DFT results

Formula  Space group  Case  Functional  Remark  Result  lab value
CaCu3Mn2Ru2O12(001) slab  #12  -  r2SCAN  -  E_surf 1.48 J/m^2  -
Sc2Ti2N3  C2/m  -  anisotropic Eliashberg theory in PBEsol  -  Tc (aniso. Eliashberg) 0.4 K  -
As3TeSe2  #164  -  r2SCAN+rVV10  -  mean atomic volume 24.2 Å³/atom  -
Gd2ZrO5  #63  temperature: 300, mass of: Gd, mass: 55.9  Boltzmann equation in r2SCAN, with Gd's mass set to 55.9  without scattering by spins  κl,b (300 K, BTE, r2SCAN, mass substitution on one element) 7.18 W m⁻¹ K⁻¹; κph ∥ c (300 K, phonon BTE, DFT-r2SCAN, modified mass for one element) 11.09 W m⁻¹ K⁻¹  -
LiBC  P63/mmc  -  r2SCAN+rVV10  -  bulk elastic modulus 160 GPa  -
Bi3AlS6  #11  -  HSE06  -  computed energy gap 1.87 eV  -
stannite CuZn2GaSe4  -  -  Slack's formula on r2SCAN's elastic constants  -  κL (Slack, 300 K) 3.7 W m⁻¹ K⁻¹  -
PbSb2Te4  #166  temperature: 600, bands: hse06, carriers: electrons, doping: 19  r2SCAN's bands fitted to HSE06's (with spin-orbit coupling)  -  Eg used (HSE06+SOC) 0.13 eV  -
SiO2  #152  -  a learned potential, Reuss's bound at 300 K, on a structure that the potential relaxed and DFT didn't  -  MLFF Reuss bound on the bulk modulus at T = 300 K 40.4 GPa  SiO2 (P42/mnm): bulk modulus 300 GPa (polycrystal, ultrasonic velocities and Archimedes density)
In5Se8(100) slab  #216  -  r2SCAN  -  E_surf 0.09 J/m^2  -
YAu6Si2(112) slab  #123  -  r2SCAN  -  E_surf 0.91 J/m^2  -
GaAlN2  #156  -  AMSET without the carriers' screening of phonons (r2SCAN's bands fitted to HSE06's, with spin-orbit coupling)  -  fraction of hole scattering due to polar phonons in the pure crystal at 600 K 86 %; p-type power factor anisotropy at 600 K (AMSET, best-axis peak over worst-axis value at the same doping) 1.8; peak thermoelectric power factor (PF) for holes along the most favorable axis calculated with AMSET at 600 K 12.5 μW/(cm K²); AMSET electrical conductivity at 600 K for a hole concentration of 10¹⁹ cm⁻³ 11 S/cm; AMSET carrier mobility at a p-type doping level of 10¹⁹ cm⁻³ and T = 600 K 7 cm2/V·s  -
Ca3UO6  #14  -  HSE06  -  computed energy gap 4.15 eV  -
NaTlS2  Pna21  -  r2SCAN+rVV10, an upper bound  -  ferroelectric double-well depth -19.9 meV atom⁻¹; polarization switching barrier 8.5 meV atom⁻¹  -
K5Te3  I4/m  wavelength: 850, thickness: 1500, diameter: 30, bias: 3, gap: HSE06, bands: hse06, hole mobility: 1.5  a device simulation on DFT inputs  with an input set by hand  hole drift mobility in the photodiode 1.5 cm2/V·s  -
Ca9Sn3O2  P-3m1  -  r2SCAN  -  largest principal value of the r2SCAN BTE lattice thermal conductivity tensor at 300 K 4.35 W m⁻¹ K⁻¹  -
PbSc2Se4  #62  -  HSE06  -  net spin moment 0.00 Bohr magnetons per atom  -
ZrFe6Ge6  #191  -  r2SCAN  -  bulk elastic modulus 144 GPa  -
Mg8Au6Al(10-10) slab  #148  -  r2SCAN  -  E_surf 0.98 J/m^2  -
AgAlTe2  I-42d  -  r2SCAN+rVV10  -  largest principal value of the r2SCAN BTE lattice thermal conductivity tensor at 300 K 1.58 W m⁻¹ K⁻¹  -
rock-salt SrS  Fm-3m  -  r2SCAN+rVV10  -  bulk elastic modulus 54 GPa  bulk modulus 58 GPa (powder)
Tl2Pt3SnS6  #164  -  r2SCAN  -  mean atomic volume 23.6 Å³/atom  -
NiVTe2  #164  wavelength: 1550, thickness: 10  r2SCAN+rVV10  -  b* component in CIE L*a*b* color space -1; CIE 1976 a,b chroma 4; flat-surface solar absorptance 58 %; light transmittance τv of a layer of thickness 10 nm under daylight illumination 41 %  -
MgAuSb  F-43m  (110) surface  r2SCAN  -  work function Φ 4.11 eV  -
Ta2Ga(321) slab  #140  -  r2SCAN  -  work function Φ 4.09 eV  -
Ti3ZnB4  #47  -  r2SCAN  -  lowest principal value of ρe-ph at 300 K from r2SCAN with any correction for spin-orbit interaction 12.41 micro-ohm cm  -
Y2Zr3Si4(110) slab  #92  -  r2SCAN  -  work function Φ 3.84 eV  -
NiAs-type ScTe  -  wavelength: 555, thickness: 200  PBEsol, from the optical spectrum  -  plasma frequency of the Drude term 3.23 eV  -
CuMg2InS4  I-42m  -  r2SCAN  -  density ρ 3.36 g/cm^3; energy above the convex hull of competing phases 28 meV atom⁻¹; E_coh 3.82 eV per atom  -
CoPt8(301) slab  #139  -  r2SCAN  -  E_surf 1.73 J/m^2  -
K2CuBr3(013) slab  #62  -  r2SCAN  -  VBM depth below vacuum 4.38 eV  -
Zr4InC3  #194  -  r2SCAN  -  ⟨ε2^inter⟩ (λ = 800–2500 nm) 24.2; spectrally averaged (700–1350 nm) volume-normalised absorption of a small nanosphere in water 5.4 μm² per μm³; spectrally averaged (400–700 nm) volume-normalised absorption of a small nanosphere in water 14.8 μm² per μm³  -